Q: What does DFT (r2SCAN) give for the lithium tantalum oxide Li3TaO4 [P2/c]?
A: The crystallographic density D_x is 5.92 g/cm^3 and the cohesive energy is 5.71 eV atom⁻¹.

Task: estimate the r2SCAN+U result for CoHfF6 [P21/c].
Answer: maximum on-site magnetic moment 2.66 μ_B, μ_0M 0.00 T and magnetic energy difference ΔE = E_other − E_FM (lowest-energy other order) -1 meV per magnetic atom

Task: estimate the DFT-PBE result for CsCl-type TbMg.
Answer: crystallographic density D_x 5.55 g/cm^3, formation energy with respect to competing phases -26 meV per atom and DOS at the Fermi level 1.34 per eV per atom

Q: What does hybrid DFT (HSE06) give for BeThO3 [Pm-3m]?
A: The theoretical band gap is 3.99 eV.

Task: estimate the DFT (r2SCAN) result for the Ti-Co-Ni compound TiCoNi2 [Cmcm].
Answer: formation enthalpy -0.35 eV atom⁻¹

Task: estimate the r2SCAN+rVV10 result for t-Na3PS4.
Answer: volume 20.8 Å3/atom
Experiment gives it a volume of 21.44 Å³/atom (300 K, diffraction).

Q: What does hybrid DFT (HSE06) give for B1 Cu1 Se3 Sr1 [Cmcm]?
A: The theoretical minimum direct band gap is 2.63 eV and the crystallographic density D_x is 4.26 g/cm^3.

Q: What does DFT (r2SCAN) give for the lithium titanium chloride Li3TiCl6 [Pmma]?
A: The maximum on-site magnetic moment is 0.74 μ_B, the μ_0M is 0.00 T and the magnetic energy difference ΔE = E_other − E_FM (lowest-energy other order) is -16 meV per magnetic atom.